DFT results

NiFe [C2/m, monoclinic] was studied in DFT-PBEsol, where its magnetic moment per atom equals 1.58 μ_B/atom. Experiment gives Fe0.5Ni0.5 (alloy, Fm-3m) a saturation moment per atom of 1.56 μB (single crystal, 300 K, disordered, volume magnetization).

BaSr₂Ti₃O₉ [P3̄m1, trigonal] ((0001) in-plane biaxial strain of +2.25%) was studied in DFT (r2SCAN) (remark: doubtful: the result may have an error that comes from the set-up or the analysis), where its harmonic mean of the directional hole effective masses equals 1.257 m0.

nickelous bromide (NiBr₂) [R3̄m, rhombohedral] ((0001) in-plane biaxial strain of +2.4%) was studied in r²SCAN+rVV10, where its highest spin moment of any atom equals 1.517 μ_B, its energy relative to the unstrained structure equals 8.775 meV per atom and its average of the two in-plane principal stresses (tension taken as positive) equals 2.490 GPa. Experiment gives unstrained NiBr2 (R-3m) an ordered moment of 2 μB (for Ni).

Within DFT-PBE, zinc-blende GaAs [F-43m] (+2.4% biaxial strain in the (110) plane, other dimensions held) is found to have a mean nearest-neighbour distance of 2.518 Å, a minimum first-shell coordination distance d_min of As of 2.518 Å and a d_max from As to its first coordination shell of 2.539 Å.

Na₆MnCl₈ [Fm3̄m, cubic] ([110] axis strained uniaxially by +3%) was studied in DFT (LDA) (remark: doubtful), where its electron band mass equals 8.36 m0.

sellaite (magnesium difluoride) was studied in DFT (LDA), where its atomic volume equals 10.7 Å3/atom. Experiment gives it a volume of 10.73 Å³/atom (diffraction).

Within DFT-PBE, B₃P₂Sb [P3m1, trigonal] is found to have an atomic volume of 13.9 Å3/atom.

Within rVV10, InGa₄AsSb₄ [R3m, rhombohedral] (remark: doubtful) is found to have a density of states within about 0.2 eV of the Fermi energy of 0.061 states/eV per atom.

4H-metallic silver (initial space group P63/mmc) was studied in TPSS (remark: doubtful: it includes the strain energy of another functional's geometry), where its ΔE vs. HCP equals -3.31 meV per atom.

Within PET-OMAD-S (machine-learned potential), SnCP₂H₅I₃ [Amm2, orthorhombic] (remark: doubtful: it relaxed to a cell whose proportions differ from the given one's by over 8%) is found to have an atomic volume of 22.7 Å3/atom.

Within MACE-MPA-0 (machine-learned potential), TaNbW₂ [P2/m, monoclinic] (+2% (001) biaxial strain, out-of-plane dimension fixed) is found to have an energy relative to the unstrained structure of 24.40 meV per atom and an average of the two in-plane principal stresses (tension taken as positive) of 10.78 GPa.

Co2AgCu2 [R-3m] was studied in DFT-PBEsol, where its density of states within about 0.2 eV of the Fermi energy equals 0.556 states/eV per atom, its spin polarisation near the Fermi level equals -45.45 % and its highest spin moment of any atom equals 1.614 μ_B.